First-principles data

According to HSE06+D3, CaTe (P63/mmc) has a mean atomic volume of 37.7 Å3/atom. In the lab, CaTe (Fm-3m) shows a volume of 31.93 Å³/atom (diffraction). According to r²SCAN, LiScPd₂ (Fm3̄m) has a mean atomic volume of 15.7 Å3/atom. According to r²SCAN, ZnBeSnSiN4 (Pc) has a mean atomic volume of 10.6 Å3/atom. According to r²SCAN, Fe₅Ga₂Al (I4/mmm) has a mean atomic volume of 12.6 Å3/atom. According to HSE, Ba₄Ce₃HfO₁₂ (R3̄c) has a mean atomic volume of 16.3 Å3/atom. At the r²SCAN level, TiV₂Tc₂Co (Cmmm) shows a mean atomic volume of 13.5 Å3/atom. At the r²SCAN level, Sc₁₆Pt₇Ge₈ (Pm) shows a mean atomic volume of 19.6 Å3/atom. According to r²SCAN, CsCa₃Ir (P2₁/c) has a mean atomic volume of 46.9 Å3/atom. According to r²SCANh, CsRb11(OCN)12 (C2) has a mean atomic volume of 18.4 Å3/atom. According to r²SCAN, Ta₈C₅ (P6₃mc) has a mean atomic volume of 13.1 Å3/atom. According to GGA-PBEsol, Zr₆GeBiN₂ (Pmmn) has a mean atomic volume of 17.5 Å3/atom. According to r²SCAN, PdPtSi₂ (Pmc2₁) has a mean atomic volume of 14.9 Å3/atom. At the r²SCAN level, GeSi₂O₆ (Pnma) shows a mean atomic volume of 8.4 Å3/atom. According to HSEsol, TlLa3O6 (R-3) has a mean atomic volume of 16.9 Å3/atom. At the r²SCAN level, K₃Sr₂Ca₂Bi₃F₂₀ (Amm2) shows a mean atomic volume of 15.6 Å3/atom. At the HSE06+D3 level, LiCuCdGeS4 (I-4) shows a mean atomic volume of 19.7 Å3/atom.